{"formula": "zinc selenide", "case": "under uniaxial strain of +0.75% in the [110] direction", "xc": "LDA+U", "lowest zone-centre optic mode frequency (negative when imaginary) [cm-1]": 217.9, "mean clamped-ion dielectric constant": 6.974, "n∞ (orientational average)": 2.641, "experiment": "unstrained ZnSe (F-43m): electronic permittivity 5.9; unstrained ZnSe (cubic, F-43m): refractive index 2.6 (single crystal, at 633 nm)"}
{"formula": "monoclinic CsAlSe3", "sg": "#9", "case": "+1.6% (001) biaxial strain, out-of-plane dimension fixed", "xc": "DFT-r2SCAN", "lowest zone-centre optic mode frequency (negative when imaginary) [cm-1]": 25.35}
{"formula": "cubic AgIn2", "sg": "#225", "xc": "BEEF-vdW", "lowest zone-centre optic mode frequency (negative when imaginary) [cm-1]": 92.09}
{"formula": "TiN", "sg": "P-6m2", "xc": "DFT-HSE06", "lowest zone-centre optic mode frequency (negative when imaginary) [cm-1]": 474.6}
{"formula": "trigonal BaHfV2O8", "sg": "#164", "case": "(10-10)-plane biaxial strain: +1%", "xc": "DFT-PBEsol", "lowest zone-centre optic mode frequency (negative when imaginary) [cm-1]": -27.63, "mean clamped-ion dielectric constant": 3.904, "n∞ (orientational average)": 1.976}
{"formula": "monoclinic La2AlInO6", "sg": "#14", "xc": "MACE-MPA-0+D3(BJ) (machine-learned potential)", "lowest zone-centre optic mode frequency (negative when imaginary) [cm-1]": 91.01}
{"formula": "rhombohedral silver indium telluride", "sg": "#160", "xc": "DFT (LDA)", "lowest zone-centre optic mode frequency (negative when imaginary) [cm-1]": 26.38}
{"formula": "monoclinic MgBe2SeS2", "sg": "#9", "xc": "CHGNet 0.3.0+D3(BJ) (machine-learned potential)", "lowest zone-centre optic mode frequency (negative when imaginary) [cm-1]": 72.86}
{"formula": "Pb2MnTeO6", "sg": "Fm-3m", "xc": "DFT-PBEsol", "remark": "not the ground state", "lowest zone-centre optic mode frequency (negative when imaginary) [cm-1]": -139.9}
{"formula": "Pd3Bi", "sg": "Pmmn", "xc": "PET-MAD-S 1.6 (machine-learned potential)", "lowest zone-centre optic mode frequency (negative when imaginary) [cm-1]": 58.92}
{"formula": "monoclinic HfTi4Mn", "sg": "#12", "xc": "DFT-HSE06", "lowest zone-centre optic mode frequency (negative when imaginary) [cm-1]": 119.8}
{"formula": "orthorhombic Al2In2BiAsSb2", "sg": "#42", "xc": "MACE-MPA-0 (machine-learned potential)", "lowest zone-centre optic mode frequency (negative when imaginary) [cm-1]": 51.00}
{"formula": "hexagonal Sc6CuP2", "sg": "#189", "xc": "DFT-PBEsol", "lowest zone-centre optic mode frequency (negative when imaginary) [cm-1]": 99.80}
{"formula": "cubic Cs2LiAlCl6", "sg": "#225", "case": "(111)-plane biaxial strain: +0.75%", "xc": "PET-OMAD-S+D3(BJ) (machine-learned potential)", "lowest zone-centre optic mode frequency (negative when imaginary) [cm-1]": 62.62}
{"formula": "Zn2SiGeSe6", "sg": "R3", "xc": "HSE06+D3(BJ)", "lowest zone-centre optic mode frequency (negative when imaginary) [cm-1]": 43.40}
{"formula": "rhombohedral BeCdZn2S4", "sg": "#160", "xc": "DFT-PBEsol", "lowest zone-centre optic mode frequency (negative when imaginary) [cm-1]": 42.05, "mean clamped-ion dielectric constant": 6.019, "n∞ (orientational average)": 2.454, "optical birefringence (extraordinary minus ordinary)": 0.054}
{"formula": "stannite Cu2CdSnS4", "sg": "I-42m", "case": "at 3 GPa", "xc": "DFT-HSE06", "lowest zone-centre optic mode frequency (negative when imaginary) [cm-1]": 58.17}
{"formula": "hexagonal AuIn", "sg": "#194", "xc": "SevenNet-0 (machine-learned potential)", "lowest zone-centre optic mode frequency (negative when imaginary) [cm-1]": 41.30}
{"formula": "orthorhombic CaZnAuAl", "sg": "#36", "xc": "DFT-PBEsol", "lowest zone-centre optic mode frequency (negative when imaginary) [cm-1]": 73.20, "λep": 0.401, "mean free path le of conduction electrons at 300 K [nm]": 8.354}
{"formula": "SrPd2Pt2Ag", "sg": "Imm2", "xc": "DFT-PBEsol", "lowest zone-centre optic mode frequency (negative when imaginary) [cm-1]": 59.25}
{"formula": "CdInAsS", "sg": "R3m", "xc": "DFT-PBEsol", "lowest zone-centre optic mode frequency (negative when imaginary) [cm-1]": 40.51}
{"formula": "tetragonal PdNiGe", "sg": "#129", "case": "under uniaxial strain of +1% in the [110] direction", "xc": "PET-OMat-S (machine-learned potential)", "lowest zone-centre optic mode frequency (negative when imaginary) [cm-1]": 90.79}
{"formula": "antiperovskite Sr3PbO", "sg": "Pm-3m", "xc": "DFT-HSE06", "lowest zone-centre optic mode frequency (negative when imaginary) [cm-1]": 70.17}
{"formula": "ScReNi4", "sg": "F-43m", "xc": "DFT-PBEsol", "lowest zone-centre optic mode frequency (negative when imaginary) [cm-1]": 35.99}
{"formula": "rhombohedral LaCu3", "sg": "#166", "xc": "DFT-PBEsol", "lowest zone-centre optic mode frequency (negative when imaginary) [cm-1]": 77.19, "e-ph resistivity at 300 K (I ∥ ab) [μΩ cm]": 20.94, "phonon-limited electrical resistivity ρc at 300 K [μΩ cm]": 58.43, "λep": 0.453, "mean free path le of conduction electrons at 300 K [nm]": 4.762}
{"formula": "orthorhombic TaZrCN", "sg": "#25", "xc": "PET-OMat-S (machine-learned potential)", "lowest zone-centre optic mode frequency (negative when imaginary) [cm-1]": 135.4}
{"formula": "trigonal SnGePb", "sg": "#156", "xc": "PET-OMat-S (machine-learned potential)", "lowest zone-centre optic mode frequency (negative when imaginary) [cm-1]": 13.19}
{"formula": "cubic HfZrCo4", "sg": "#216", "xc": "DFT-PBEsol", "lowest zone-centre optic mode frequency (negative when imaginary) [cm-1]": 109.7}
{"formula": "tetragonal TiMoVCrC2", "sg": "#99", "xc": "DFT-HSE06", "lowest zone-centre optic mode frequency (negative when imaginary) [cm-1]": 165.4}
{"formula": "trigonal Ga2AlPAs2", "sg": "#156", "xc": "DFT-r2SCAN", "lowest zone-centre optic mode frequency (negative when imaginary) [cm-1]": 61.11, "orientation-averaged phonon thermal conductivity at 300 K [W/(m·K)]": 37.12, "in-plane (⊥ c) lattice thermal conductivity at 300 K [W/(m·K)]": 41.02, "c-axis κ_lat at 300 K [W/(m·K)]": 29.31, "directionally averaged lattice thermal conductivity at 300 K without isotope scattering [W/(m·K)]": 37.81}
{"formula": "Li5Pd", "sg": "P-62m", "xc": "DFT-r2SCAN", "lowest zone-centre optic mode frequency (negative when imaginary) [cm-1]": 115.7}
{"formula": "rhombohedral W2CoIr3", "sg": "#166", "case": "with the lattice vectors of Nb2CoIr3", "xc": "DFT-PBEsol", "lowest zone-centre optic mode frequency (negative when imaginary) [cm-1]": -108.0}